[DFT-r2SCAN] Ti2WAu (P4/mmm): E_f = -0.29 eV atom⁻¹
[DFT-r2SCAN] CrFeSb (F-43m): E_f = 0.08 eV atom⁻¹
[DFT-r2SCAN] C2IrY (Amm2): E_f = -0.39 eV atom⁻¹
[DFT-r2SCAN] O13P3RhSi2 (P321): E_f = -2.34 eV atom⁻¹
[r2SCAN+U] NiTiO3 (nickel(II) titanate) (P1): E_f = -2.47 eV atom⁻¹; vs experiment: NiTiO3 (R-3): formation enthalpy -2.4924 eV/atom (298 K)
[DFT-r2SCAN] Fe2Sb3Se (Pm): E_f = -0.02 eV atom⁻¹
[DFT-r2SCAN] AlMgSr (Imma): E_f = -0.17 eV atom⁻¹
[r2SCAN+U] Br6Fr3U (P2_1/c): E_f = -1.94 eV atom⁻¹
[DFT-r2SCAN] NbSbTi (Pnma): E_f = -0.41 eV atom⁻¹
[DFT-r2SCAN] Ce3Cu4Sn4 (Immm): E_f = -0.54 eV atom⁻¹
[r2SCAN+rVV10] AgIn5Te8 (C2): E_f = -0.40 eV atom⁻¹; vs experiment: AgIn5Te8 (P-42m): formation enthalpy -507 kJ/mol (at 298 K, by electromotive force measurements)
[DFT-r2SCAN] As3Zr4 (I-43d): E_f = -1.18 eV atom⁻¹
[DFT-r2SCAN] CrScZn4 (F-43m): E_f = -0.26 eV atom⁻¹
[r2SCAN+rVV10] TaBr2F2 (Immm): E_f = -2.21 eV atom⁻¹
[r2SCAN+rVV10] TbErCl6 (C2): E_f = -2.68 eV atom⁻¹
[r2SCAN+rVV10] Br8Na3Tc (C222): E_f = -1.05 eV atom⁻¹
[r2SCAN+U] Na3Ga3VO8 (C2/m): E_f = -2.17 eV atom⁻¹
[DFT-r2SCAN] SrPt3In3 (P63/m): E_f = -0.67 eV atom⁻¹
[DFT-r2SCAN] Co2GaLu6 (Immm): E_f = -0.26 eV atom⁻¹
[DFT-r2SCAN] PdTi5Zn2 (I4/mmm): E_f = -0.23 eV atom⁻¹
[r2SCAN+rVV10] Br4InTlZn (P2_1/m): E_f = -0.92 eV atom⁻¹
[r2SCAN+rVV10] AgPd2Te4 (Fd-3m): E_f = -0.23 eV atom⁻¹
[DFT-r2SCAN] AuCRhY2 (P4/mmm): E_f = -0.74 eV atom⁻¹
[r2SCAN+rVV10] CaI4 (P-1): E_f = -1.08 eV atom⁻¹
[DFT-r2SCAN] AgBaMg4Zn2 (R-3m): E_f = -0.09 eV atom⁻¹
[r2SCAN+U] BaCaVO(PO4)2 (P21/c): E_f = -2.99 eV atom⁻¹
[r2SCAN+rVV10] Bi2S6SmTl3 (C2/m): E_f = -0.90 eV atom⁻¹
[DFT-r2SCAN] YVGe3 (P63/mmc): E_f = -0.52 eV atom⁻¹
[r2SCAN+rVV10] Ba4GaBi8 (Pmm2): E_f = -0.71 eV atom⁻¹
[r2SCAN+rVV10] AgMnP2Se6 (C2): E_f = -0.32 eV atom⁻¹
[DFT-r2SCAN] Ag2AuF6 (C2/c): E_f = -1.23 eV atom⁻¹
[DFT-r2SCAN] Ag3Al2La (Cmcm): E_f = -0.31 eV atom⁻¹